Computed values

[TASK] triclinic BaAu2SiS3Se (No. 1): CBM effective mass = 0.35 m0
[LDA] tetragonal TaNbPd2 (No. 99): density of states within about 0.2 eV of the Fermi energy = 0.701 states/eV per atom, average v_F = 3.901 10⁵ m/s
[PBEsol] tetragonal Ni2Al (No. 139): in-plane ρλ product = 7.210 10⁻¹⁶ Ω m², ρλ figure of merit for c-axis transport = 7.612 10⁻¹⁶ Ω m²
[HISS] orthorhombic Sr3SSe2 (No. 71): volume per atom = 30 Å³/atom
[r2SCAN] rhombohedral Mg2Pb2SnS5 (No. 160), under 4 GPa: unit-cell parameter a = 3.887 Å, lattice constant c = 49.11 Å, crystal density = 5.752 g/cc, mean NN distance = 2.720 Å, shortest Pb nearest-neighbour distance = 2.893 Å, longest Pb–X distance (X = first-shell neighbor) = 2.923 Å
[HSE12s] Ni2AuCd (P4/mmm): volume per atom = 14 Å³/atom
[r2SCAN+rVV10] 1T-silicon ditelluride: volume per atom = 28 Å³/atom
[Stillinger-Weber (force field)] orthorhombic Cd3Hg2S4Te (No. 44), +3% biaxial strain parallel to (100), zero out-of-plane strain: strain energy per atom = 19.61 meV/atom, mean in-plane normal stress in the tension-positive convention = 3.742 GPa
[HSEsol] hexagonal TaInS2 (No. 187), +2.4% uniaxial strain parallel to [0001]: volume per atom = 20 Å³/atom
[HSE06] cubic NbCo2Zn (No. 225), (001) plane strained biaxially by +1.2% (remark: doubtful): minimum optical phonon frequency ω_min at the Γ point (imaginary modes negative) = 180.0 1/cm
[PET-OMAD-S (machine-learned potential)] tetragonal In5Ga2As7 (No. 119): volume per atom = 27 Å³/atom
[r2SCAN] monoclinic Na2LiVS2Se2 (No. 3): average high-frequency dielectric constant = 2.682, mean long-wavelength refractive index = 1.638
[r2SCAN] CaIrO3-type magnesium metagermanate, +1% biaxial strain parallel to (100), zero out-of-plane strain: calculated smallest direct gap = 3.532 eV [experimental value: unstrained MgGeO3 (Pbca): optical gap 5.68 eV (polycrystal, 295 K, diffuse reflectance)]
[LDA] cubic K2GeH6 (No. 225), using the K2SiH6 cell parameters (remark: without LO-TO splitting): highest phonon wavenumber at q = 0 (without LO–TO splitting) = 1646 1/cm
[LDA] MgHgSe2 (I-42d), +2% uniaxial strain along [001]: volume per atom = 27 Å³/atom
[HSE12s] tetragonal MgCdPbZnSe4 (No. 82), +2% uniaxial strain parallel to [110]: calculated smallest direct gap = 2.782 eV